formula	symmetry	case	functional	remark	result	measured
Ge3Si3N8	Pm	-1% uniaxial strain along [001]	HSE06@PBE	-	calculated smallest direct gap 4.779 eV	-
Na4CdTl3	P-4m2, #115	-1% (100) biaxial strain	revPBE	-	volume 28.2 Å³ per atom	-
LaYO3	P3m1, #156	(0001) biaxial strain, ε∥ = +3%, ε⊥ = 0	PBE0@PBE	-	calculated smallest direct gap 6.909 eV	-
zincblende BN	-	under uniaxial strain of +2.4% in the [110] direction	PBEsol	-	calculated band gap 3.93 eV	unstrained BN (β, F-43m): band gap 6.27 eV (indirect)
hydrophilite (CaCl2)	-	-	r2SCAN+D4	-	volume 27.6 Å³ per atom	volume 28.09 Å³/atom (diffraction)
TiNbV2N4	P3m1, #156	-1.5% (0001) biaxial strain	PBE	-	density of states within about 0.2 eV of the Fermi level 0.484 states/eV per atom; energy relative to the unstrained cell 8.751 meV/atom; mean in-plane stress, positive in tension -8.780 GPa	-
GaAl2AsSb2	P3m1, #156	-2.25% (0001) biaxial strain	PBE	-	lattice constant a 4.192 Å; lattice constant c 10.61 Å; density 4.547 g/cm³; mean distance to the nearest neighbour 2.562 Å; shortest distance from As to its first shell of neighbours 2.490 Å; longest distance from As to its first shell of neighbours 2.538 Å	-
InB2N2P	Cm, #8	-	rVV10	-	hole mass (harmonic mean over directions) 1.093 m_e	-
brookite TiO2	-	strained +5.4% in shear between [010] and [001]	HSE06	-	calculated band gap 3.91 eV	unstrained TiO2 (brookite, Pbca): band gap 3.2 eV (direct)
4H-SiC	P63mc	-	PET-OMat-S (machine-learned potential)	-	energy relative to the R3m structure 0.98 meV/atom	-
In2Mn2O7	Fd-3m, #227	-	PBE+U	-	volume 10.9 Å³ per atom	-
ZrNbN2	P-3m1	-	PBE	-	density of states within about 0.4 eV of the Fermi level 0.404 states/eV per atom; energy relative to the P3m1 order 5.693 meV/atom	-
HgZn2PBi	P4mm, #99	-	PBE+D3(BJ)	doubtful	lattice constant a 3.791 Å	-
Ba2SnTiO6	Amm2, #38	under uniaxial strain of +0.5% in the [001] direction	r2SCAN	-	energy relative to the unstrained cell 0.217 meV/atom; uniaxial stress, positive in tension 1.010 GPa	-
Mg2CdZn2Te5	Imm2, #44	-	r2SCAN	-	density 4.838 g/cm³; mean distance to the nearest neighbour 2.732 Å; lattice constant a 4.472 Å; lattice constant b 4.477 Å; lattice constant c 31.88 Å; mean distance from the Te site to its 4 nearest neighbours 2.748 Å	-
ordered WSe0.5Te1.5	-	ultrathin sheet, +1.5% in-plane uniaxial strain perpendicular to the shortest lattice vector	PBE	-	lowest optical phonon at the zone centre (negative if imaginary) 72.02 cm⁻¹	-